tetragonal ordered Ge₀.₅Si₀.₅O₂ in #109 was studied in DFT (PBE), where its lattice constant a equals 6.182 Å, its lattice constant c equals 5.618 Å, its density equals 5.095 g/cm³ and its mean distance to the nearest neighbour equals 1.805 Å.
As measured, Ag3Sn (Pmmn) has a = 4.78, b = 5.968, c = 5.184 Å (diffraction, on the paper's own axes). As measured, unstrained Ag3Sn (Cu3Ti type (oP8), Pmmn) has a density of 9.93 g/cm³. orthorhombic Ag₃Sn (+0.8% (001) biaxial strain) was studied in DFT (PBEsol), where its lattice constant a equals 4.825 Å, its lattice constant b equals 5.978 Å, its lattice constant c equals 5.079 Å, its density equals 10.03 g/cm³, its mean distance to the nearest neighbour equals 2.909 Å and its shortest distance from Ag to its first shell of neighbours equals 2.903 Å.
Measurements on Cu1 S3 Ta1 (Pnma) find a = 9.49, b = 3.53, c = 11.82 Å (diffraction, on the paper's own axes). Within DFT (PBEsol), orthorhombic Cu1 S3 Ta1 in #62 (uniaxial strain ∥ [001]: -0.75%) is found to have a lattice constant a of 9.413 Å, a lattice constant b of 3.470 Å, a lattice constant c of 11.60 Å, a density of 5.972 g/cm³, a mean distance to the nearest neighbour of 2.264 Å and a shortest distance from S to its first shell of neighbours of 2.250 Å.
Within DFT (r2SCAN), orthorhombic As1 Nb2 P3 Ta2 in #25 (uniaxial strain ∥ [100]: +1.2%) is found to have a lattice constant a of 3.390 Å, a lattice constant b of 3.353 Å, a lattice constant c of 11.48 Å, a density of 9.105 g/cm³, a mean distance to the nearest neighbour of 2.546 Å and a shortest distance from Ta to its first shell of neighbours of 2.540 Å.
orthorhombic B1 Cr2 Mn1 in #62 was studied in DFT (PBE), where its lattice constant a equals 5.377 Å, its lattice constant b equals 6.817 Å and its lattice constant c equals 4.366 Å.
As measured, unstrained Si3N4 (α, P31c) has a = 7.753, c = 5.618 Å (X-ray diffraction) and a density of 3.2 g/cm³ (300 K). Within DFT (PBEsol), α-Si₃N₄ (uniaxial strain ∥ [11-20]: -1.5%) is found to have a lattice constant a of 7.771 Å, a lattice constant c of 5.653 Å, a density of 3.183 g/cm³, a mean distance to the nearest neighbour of 1.728 Å, a shortest distance from N to its first shell of neighbours of 1.722 Å and a longest distance from N to its first shell of neighbours of 1.752 Å.
In3GaAl2N6 in Cm (-2% uniaxial strain along [100]) was studied in DFT (PBEsol), where its lattice constant a equals 16.90 Å, its lattice constant b equals 3.345 Å, its lattice constant c equals 5.478 Å, its density equals 5.920 g/cm³, its mean distance to the nearest neighbour equals 1.955 Å and its shortest distance from N to its first shell of neighbours equals 1.867 Å.
triclinic Hf1 Mo1 Pt8 in #2 (uniaxial strain ∥ [001]: -2.4%) was studied in DFT (PBEsol), where its lattice constant a equals 4.872 Å, its lattice constant b equals 4.860 Å, its lattice constant c equals 7.186 Å, its density equals 20.02 g/cm³, its mean distance to the nearest neighbour equals 2.712 Å and its shortest distance from Mo to its first shell of neighbours equals 2.707 Å.